Calculated properties

| crystal | symmetry | case | method | computed band gap [eV] | observed |
|---|---|---|---|---|---|
| Ba3SnS | Pnma | - | DFT-HSE06 | 1.04 | - |
| LiTa3O8 | No. 15 | - | DFT-HSE06 | 5.01 | - |
| ordered Cd0.5Zn0.5Se | No. 115 | - | r2SCAN+rVV10 | 1.30 | Cd0.5Zn0.5Se (alloy, F-43m): band gap 2.1 eV (experimental value quoted from Adachi's 2009 compilation) |
| Sc2O2Te | No. 15 | - | DFT-r2SCAN | 1.14 | - |
| infinite-layer LaNiO2 | - | - | DFT-r2SCAN | 0.00 | - |
| Y3IrO6 | No. 148 | - | DFT-HSE06 | 3.85 | - |
| Cu2AlBTe4 | No. 82 | - | DFT-HSE06 | 1.91 | - |
| Be2Si7S16 | No. 121 | - | DFT-HSE06 | 3.22 | - |
| SrIn2P2 | P63/mmc | - | DFT-r2SCAN | 0.73 | - |
| Ag3CuI4 | P-43m | - | DD-r2SCANH with spin-orbit coupling | 2.79 | - |
| MgNb6O16 | No. 6 | - | DFT-HSE06 | 3.10 | - |
| AlSiAsO5 | No. 15 | - | DFT-HSE06 | 5.26 | - |
| GeMoO4 | No. 65 | - | DFT-HSE06 | 1.44 | - |
| Y2HfO5 | No. 15 | - | DFT-HSE06 | 5.23 | - |
| BaSnSeS2 | No. 62 | - | HSE06+D3 | 1.47 | - |
| MgZn4O5 | Imm2 | - | DFT-r2SCAN | 1.56 | Mg0.2Zn0.8O (wurtzite, P63mc): band gap 3.58 eV (film, 300 K, UV-Vis transmittance and reflectance) |
| Be3SiAs2Te2 | P-4m2 | - | DFT-HSE06 | 1.45 | - |
| LiZnInP2 | No. 115 | - | DFT-HSE06 | 1.73 | - |
| YI2 | No. 139 | - | rev-vdW-DF2 | 0.00 | - |
| RbCrVO3F3 | No. 11 | - | DFT-HSE06 | 3.19 | - |
| AuSbS2 | No. 15 | - | DFT-r2SCAN | 1.53 | - |
| In2Se3 | Cm | start: HSE06 | GW (G₀W₀@HSE06) | 1.50 | In2Se3 (α): band gap 1.2 eV |
| TaVIr2Ge2 | No. 115 | - | DFT-r2SCAN | 0.48 | - |
| Y4Rh3PtBiTe3 | No. 160 | - | r2SCAN+rVV10 | 0.18 | - |
| ordered Ge0.9Si0.1 | No. 82 | - | r2SCANh | 0.98 | - |
| BePo (beryllium polonide) | No. 186 | - | DFT-HSE06 | 2.39 | - |
| AlCl3 | R-3c | - | GW (G₀W₀@r2SCAN) | 6.16 | - |
| zinc-blende manganese(II) telluride | - | - | r2SCAN+rVV10 | 1.95 | MnTe (zincblende, F-43m): band gap 3.2 eV (film, s-p bandgap, MBE epilayer, optical reflectance) |
| SrTiN2 | No. 129 | - | DFT-HSE06 | 1.96 | band gap 1.63 eV (polycrystal, optical absorption edge) |
| Bi2S3 | P-3m1 | - | DFT-HSE06 | 1.34 | Bi2S3 (Pnma): band gap 1.3 eV (direct) |
| Cs3GeTe3 | No. 15 | - | DFT-HSE06 | 1.92 | - |
| RbNbS2 | No. 187 | - | DFT-HSE06 | 1.03 | - |